Computed values

Task: estimate the PW91 result for Zn on the Al site (site 2 of 5) in ordered W0.5Mo0.5Al5 (space group P312) (1 out of 30).
Answer: density of states within about 0.4 eV of the Fermi level 0.207 states/eV per atom

Q: What does rev-vdW-DF2 give for a neutral S antisite on the Se site in PbCdSSe (space group R3m) (simulation box of 28 atoms)?
A: The mean outward shift of the defect site's first shell of neighbours is -0.070 Å and the largest shift of a host atom is 0.075 Å.

Task: estimate the GGA-PBEsol result for the (100) surface of ordered AlP0.5As0.5 (space group Pmn21) (7.9 Å slab).
Answer: electron affinity 4.4 eV

Q: What does r²SCAN give for the (110) surface of zincblende gallium phosphide (space group F-43m) (3.9 Å slab)?
A: The ionization potential is 5.9 eV.
Experiment gives the (110) surface of GaP (F-43m) an ionisation energy of 6.01 eV ((110) face).